Simulation summary

1. Co4KSi8 (space group P-3m1, no. 164): r2SCAN meta-GGA calculated band gap 0.0 eV
2. AlInCu2Se2S2 (space group P1, no. 1): r2SCAN meta-GGA calculated band gap 0.9 eV
3. AlTlAs2 (space group P-4m2, no. 115): HSE06 hybrid DFT calculated band gap 0.5 eV
4. pyrite-type FeSe2: HSE06 hybrid DFT calculated band gap 1.5 eV [experiment: FeSe2 (Pnnm): band gap = 0.9 eV]
5. TaKSe3 (space group Pnma, no. 62): DD-RSH-CAM with spin-orbit coupling calculated band gap 1.1 eV
6. As2Se3 (space group C2/m, no. 12): HSE06 hybrid DFT calculated band gap 1.1 eV [experiment: As2Se3 (amorphous): optical gap = 1.76 eV (300 K, liquid quenched)]
7. RhAlLa2O6 (space group P21/c, no. 14): r2SCAN meta-GGA calculated band gap 1.3 eV
8. ReNb7B8O32 (space group I-42m, no. 121): r²SCANh calculated band gap 1.7 eV
9. Lu4NaSi8PON16 (space group P1, no. 1): r2SCAN meta-GGA calculated band gap 2.8 eV
10. K3LiNb4O12 (space group P4mm): HSE06 hybrid DFT calculated band gap 3.1 eV
11. Ta3GdO9 (space group P21/m, no. 11): HSE06 hybrid DFT calculated band gap 4.9 eV
12. Mo2Nb2O11 (space group P21/c, no. 14): HSE06 hybrid DFT calculated band gap 3.0 eV
13. BiSnPt5 (space group I4/mmm, no. 139): r2SCAN meta-GGA calculated band gap 0.0 eV
14. Pd4Au3In (space group P4/mmm): r2SCAN meta-GGA calculated band gap 0.0 eV
15. Ir7RuCs2Te16 (space group Pm, no. 6): r²SCAN+rVV10 calculated band gap 0.0 eV
16. CaSiP2 (space group Fdd2, no. 43): r²SCANh calculated band gap 2.1 eV
17. NaBa2LaC4N8 (space group P422, no. 89): r2SCAN meta-GGA calculated band gap 2.5 eV
18. V2CuO6 (space group P21/c, no. 14): HSE06 hybrid DFT calculated band gap 3.6 eV
19. LiBiS2 (space group Fdd2): HSE06 with spin-orbit coupling calculated band gap 0.2 eV
20. InScAu2O4 (space group P-3m1, no. 164): HSE06 hybrid DFT calculated band gap 1.4 eV
21. TiRaN2 (space group P4/nmm, no. 129): r²SCAN+rVV10 calculated band gap 0.8 eV
22. Ga5Cd10Cu4LiS20 (space group P2, no. 3): HSE06 hybrid DFT calculated band gap 1.7 eV
23. SnCd10Mg4Te16 (space group I-42m, no. 121): HSE06 hybrid DFT calculated band gap 1.2 eV
24. SrLiSb (space group Pnma, no. 62): HSE06 hybrid DFT calculated band gap 1.2 eV
25. Rb2B10O14(OH)4·H2O (space group P-1): an optimally tuned hybrid with spin-orbit coupling calculated band gap 10.4 eV
26. In2SeS (space group Pmn21, no. 31): r²SCAN+rVV10 calculated band gap 1.2 eV
27. SnInRh3S2 (space group R-3m, no. 166), spin-unpolarized: HSE06 hybrid DFT calculated band gap 0.5 eV
28. W3Y2O12 (space group C2/c, no. 15): HSE06 hybrid DFT calculated band gap 5.3 eV
29. AlCd2Mg2LiTe6 (space group C2, no. 5): HSE06+D3 calculated band gap 2.8 eV
30. MoV4TiO9 (space group P-3, no. 147): HSE06 hybrid DFT calculated band gap 1.6 eV
31. tellurantimony (Sb2Te3): optB88-vdW calculated band gap 0.1 eV [experiment: band gap = 0.26 eV (rhombohedral tetradymite-type, 4.2 K, tunnelling spectroscopy)]
32. Mg3Mo2Se7 (space group P312): HSE06+D3 calculated band gap 0.9 eV